{"compound": "C15 HfFe₂", "space_group": "Fd3̄m, no. 227", "method": "LDA (VWN)", "magnetic moment [μB per atom]": 1.02, "measured": "saturation moment per atom = 0.973 μB (MgCu2 type)"}
{"compound": "Mn₃Sn", "space_group": "P6₃/mmc, no. 194", "method": "GGA-PBE", "electronic density of states near the Fermi level (within about 0.4 eV) [states/eV per atom]": 1.065, "electron spin polarization in an energy window around EF [%]": 16.57, "maximum local spin moment [μB]": 1.735, "measured": "ordered moment = 3 μB (hexagonal, AB-stacked breathing kagome, for Mn, neutron diffraction)"}
{"compound": "B2 RbBr", "method": "GGA-PBE", "reciprocal of the direction-averaged inverse hole effective mass [m_0]": 1.295}
{"compound": "GaSe", "system": "ultrathin sheet, two layers, turned 180°, Se over a hollow", "method": "PBEsol+D3(BJ)", "ionization potential [eV]": 5.29}
{"compound": "InScSTe₂", "system": "ultrathin sheet, two layers, parallel, S over In", "method": "HSEsol", "remark": "doubtful", "ionization potential [eV]": 5.22}
{"compound": "PtSe₂", "system": "ultrathin sheet, two layers, turned 180°, Se over a deeper Se", "method": "HSE", "theoretical energy gap [eV]": 0.98}
{"compound": "Ni2AgSn", "space_group": "Fm-3m", "method": "r²SCAN", "electronic density of states near the Fermi level (within about 0.4 eV) [states/eV per atom]": 0.525}
{"compound": "InS", "system": "ultrathin sheet, two layers, turned 180°, S over In", "method": "PBE+D3(BJ)", "lattice parameter along the a axis [angstrom]": 3.863, "mean NN distance [angstrom]": 2.529, "thickness d from the bottommost to the topmost atom [angstrom]": 13.29, "distance between the centres of the two layers [angstrom]": 8.107}
{"compound": "PdBrCl", "space_group": "Cc, no. 9", "system": "1 + 1 superlattice", "method": "rev-vdW-DF2", "mass density [g/cm3]": 4.838, "mean NN distance [angstrom]": 2.378, "lattice parameter along the a axis [angstrom]": 12.39, "b [angstrom]": 3.872, "lattice constant c [angstrom]": 6.486, "cell angle beta (conventional cell) [°]": 102.0}
{"compound": "ordered Ba₀.₅Sr₀.₅PtAl", "space_group": "Pmm2, no. 25", "system": "2 + 2 superlattice", "method": "GGA-PBEsol", "electronic density of states near the Fermi level (within about 0.4 eV) [states/eV per atom]": 0.647}
{"compound": "ordered Mo₀.₅W₀.₅Se₀.₂₅Te₁.₇₅", "space_group": "Pm, no. 6", "system": "1 + 1 superlattice", "method": "rev-vdW-DF2", "theoretical energy gap [eV]": 0.70}
{"compound": "TiSe₂", "system": "ultrathin sheet, two layers, parallel, Se over Se", "method": "LDA", "electronic density of states near the Fermi level (within about 0.2 eV) [states/eV per atom]": 0.295}
{"compound": "AsSbSe₂Te", "system": "ultrathin sheet, two layers, turned 180°, Se over As", "method": "PBE+D3(BJ)", "theoretical minimum vertical band gap [eV]": 0.553}
{"compound": "PdAuCu₂Sn₄", "space_group": "Pmm2, no. 25", "system": "2 + 2 superlattice", "method": "PET-MAD-S 1.6 (machine-learned potential)", "bulk elastic modulus [GPa]": 85}
{"compound": "PtNiSi2", "space_group": "Pmn21", "method": "r²SCAN", "remark": "doubtful: it includes the strain energy of another functional's geometry", "heat of formation [eV/atom]": -0.56}
{"compound": "ordered PdSi₀.₂₅Ge₀.₇₅", "space_group": "Pm, no. 6", "method": "r²SCAN", "V/N [Å^3/atom]": 15.8}
{"compound": "HgAlGaS₄", "space_group": "I4̄, no. 82", "system": "1 + 1 superlattice", "method": "MACE-MPA-0 (machine-learned potential)", "elastic stiffness constant C44 [GPa]": 31.67, "highest zone-center phonon frequency of the computed cell [cm⁻¹]": 416.0}
{"compound": "HfSiC₂", "space_group": "P6₃mc, no. 186", "method": "MACE-MPA-0+D3(BJ) (machine-learned potential)", "elastic stiffness constant C44 [GPa]": 1.85, "highest zone-center phonon frequency of the computed cell [cm⁻¹]": 642.8, "ν_VRH": 0.446}
{"compound": "BaPbHfSnO6", "space_group": "P4mm", "system": "1 + 1 superlattice", "method": "SCAN", "remark": "doubtful: it includes the strain energy of another functional's geometry", "heat of formation [eV/atom]": -2.66}
{"compound": "BiScO3", "space_group": "R3m", "method": "MACE-MPA-0+D3(BJ) (machine-learned potential)", "V/N [Å^3/atom]": 14.8, "measured": "BiScO3 (C2): volume = 13.73 Å³/atom (diffraction)"}
{"compound": "Li₂HfTa", "space_group": "Pmm2, no. 25", "method": "GGA-PBEsol", "electronic density of states near the Fermi level (within about 0.4 eV) [states/eV per atom]": 0.660}
{"compound": "Ni2MnFe", "space_group": "P-6m2", "system": "1 + 1 superlattice", "method": "GGA-PBEsol", "electronic density of states near the Fermi level (within about 0.4 eV) [states/eV per atom]": 1.387, "electron spin polarization in an energy window around EF [%]": -6.98}
{"compound": "ordered Al₀.₅In₀.₅B₂P₂As", "space_group": "P4̄m2, no. 115", "system": "2 + 2 superlattice", "method": "GGA-PBEsol", "V/N [Å^3/atom]": 15.6}
{"compound": "Sb₂Se₂Te", "system": "ultrathin sheet, two layers, turned 180°, Se over Te", "method": "SCAN", "ionization potential [eV]": 5.39}